Computed values

[r2SCAN meta-GGA] Gd5Si3 (P63/mcm, #193): average volume per atom = 25.6 Å^3/atom; vs lab value: volume = 25.19 Å³/atom (diffraction)
[r2SCAN meta-GGA] CsGa4O(OH)3F8 (P1): average volume per atom = 11.4 Å^3/atom
[r2SCAN meta-GGA] InAlCl4 (C2/c, #15): average volume per atom = 29.3 Å^3/atom; vs lab value: InAlCl4 (Pnma): volume = 29.78 Å³/atom (298 K, diffraction)
[r2SCAN meta-GGA] Pt6B (C2/c, #15): average volume per atom = 14.4 Å^3/atom
[HSE06 hybrid DFT] RbAuTiO3 (Imma): average volume per atom = 25.0 Å^3/atom
[HSE06 hybrid DFT] KGdI4 (P2/m, #10): average volume per atom = 48.4 Å^3/atom
[r2SCAN meta-GGA] K8Tl3Ta2O6F9 (I4mm, #107): average volume per atom = 18.1 Å^3/atom
[r2SCAN meta-GGA] Al4Si33C36 (P3m1): average volume per atom = 10.4 Å^3/atom
[r2SCAN meta-GGA] Ba4TaN4 (P-1): average volume per atom = 23.1 Å^3/atom
[r²SCAN+rVV10] Cs2SiAs2 (P42/mcm, #132): average volume per atom = 35.0 Å^3/atom; vs lab value: Cs2SiAs2 (Ibam): volume = 35.06 Å³/atom (diffraction)
[r2SCAN meta-GGA] Lu2Zr2O7 (P-1, #2), no spin: average volume per atom = 14.7 Å^3/atom
[r2SCAN meta-GGA] Bi2WO6 (bismuth tungstate) (C2, #5): average volume per atom = 14.1 Å^3/atom; vs lab value: Bi2WO6 (Pca21): volume = 13.53 Å³/atom (296 K, diffraction)
[r2SCAN meta-GGA] Ca3AlP3 (P63/m, #176): average volume per atom = 25.9 Å^3/atom
[r²SCAN+rVV10] Cs2RbBi2Ta3O12 (C2/m, #12): average volume per atom = 19.2 Å^3/atom
[r²SCAN+rVV10] RbScTe2O8 (P2/c, #13): average volume per atom = 13.7 Å^3/atom
[r²SCAN+rVV10] Cs7Sr4Ta6O20 (I4/mmm, #139): average volume per atom = 27.0 Å^3/atom
[r2SCAN meta-GGA] Be5TiN4 (Pnnm, #58): average volume per atom = 7.2 Å^3/atom
[r²SCAN+rVV10] TlAgUS3 (Cmcm, #63): average volume per atom = 24.4 Å^3/atom
[DFT (PBEsol)] Li2Zr5N7 (I4/mmm, #139): average volume per atom = 11.4 Å^3/atom
[r2SCAN meta-GGA] PdBe (Pnma, #62): average volume per atom = 11.2 Å^3/atom; vs lab value: PdBe (Pm-3m): volume = 11.13 Å³/atom (diffraction)
[HSE06+D3] GaSI (Pca21): average volume per atom = 29.1 Å^3/atom
[r²SCAN+rVV10] Cs2AgVTeS3 (Cc, #9): average volume per atom = 32.1 Å^3/atom
[r2SCAN meta-GGA] InGa15As16 (P3m1, #156): average volume per atom = 23.1 Å^3/atom
[r²SCAN+U] CuMg24Zn4V3O32 (Immm): average volume per atom = 9.5 Å^3/atom